First-principles data

Within DFT (LDA), a Bi atom occupying a Si lattice site (next to 4 Pd, 2 Pt and 2 Si) in PtPdSi₂ (space group Pmc2₁, no. 26) (1 out of 16) is found to have an energy of substitution of 2.16 eV.

Within DFT (PBE), cubic CsPbBr3 (space group Pm-3m) is found to have a mean atomic volume of 43.4 Å3/atom. As measured, CsPbBr3 (Pm-3m) has a volume of 40.45 Å³/atom (diffraction).